DFT results

formula  symmetry  system  functional  remark  calculated bandgap energy [eV]  lab value
CuCo6Ni5  P3m1  -  DFT (PBE)  -  0.00  -
ZrMo2 Laves phase  -  -  r2SCAN+rVV10  -  0.00  band gap = 0 eV (Laves, a metal, no gap)
ordered W0.5Mo0.5O2  P-6m2  uniaxially strained by -1% along [1-100]  GW (G0W0@PBEsol)  -  1.33  -
InGa5N6  P3m1  -  hybrid DFT (HSE06)  -  2.14  -
wurtzite ZnSe  P6_3mc  biaxially strained by +2.4% in the (10-10) plane  DFT (PBEsol)  -  0.82  unstrained ZnSe (wurtzite, P63mc): band gap = 2.8 eV (0 K, direct)
ordered GaP0.25As0.25Sb0.5  P1  uniaxially strained by +2.25% along [100]  DFT (PBEsol)  -  0.00  -
ordered In0.875Al0.125P0.875As0.125  Pm  -  HSE06@PBE  -  1.33  -
ordered In0.5Ga0.5N  P3m1  uniaxially strained by -1.5% along [1-100]  HSE06@PBE  -  1.30  In0.5Ga0.5N (alloy, wurtzite, P63mc): band gap = 1.75 eV (film, 295 K, optical absorption)
tetragonal ZrOS  -  -  PW91  -  0.72  -
GaP  -  -  MS2  -  1.94  band gap = 2.26 eV (cubic, 300 K)
GeSi2C3  P3m1  at the lattice parameters of SnSi2C3  hybrid DFT (HSE06)  -  2.76  -
ordered Sn0.5Si0.5C  P-4m2  +1.6% axial strain along [100] at fixed cross-section  hybrid DFT (HSE06)  -  1.94  -
HfZrO3S  Pmm2  on the lattice of HfZrO3Se  DFT (PBE)  doubtful: it relaxed to a cell whose proportions differ from the given one's by over 8%  2.08  -
WTe2  -  two-dimensional structure  DFT (PBE)  -  1.05  -
LaScBr4Cl2  Pm  uniaxially strained by -1.5% along [001]  SCAN  doubtful: the cell may not be fully relaxed  2.77  -
InGa3Al2N6  Cm  +2% uniaxial strain along [100]  PBE0@PBE  -  3.53  -
Ga2S3  R-3c  -  PBE+D3  -  0.64  Ga2S3 (α): band gap = 3.42 eV (77 K, transmission and reflectivity)
CdZnTe2  P-4m2  -  HSE06@PBE  -  1.49  -
CoCuAl2  P4/mmm  uniaxially strained by +1.5% along [100]  DFT (PBE)  -  0.00  -
ZrV2IrSi4  Pm  at the lattice parameters of ZrTa2IrSi4  DFT (LDA)  -  0.00  -
LaNbO4  P-4m2  -  DFT (PBEsol)  -  1.36  LaNbO4 (monoclinic fergusonite, C2/c): band gap = 4.35 eV (powder, UV-vis diffuse reflectance)
Mg2Cd3Zn3O8  P3m1  -1.2% uniaxial strain along [0001]  PBE0@PBE  -  2.40  -
SnSe  -  two-dimensional structure  DFT (PBEsol)  doubtful  0.62  -
ZrSi5N8  Pm  -  DFT (r2SCAN)  -  3.12  -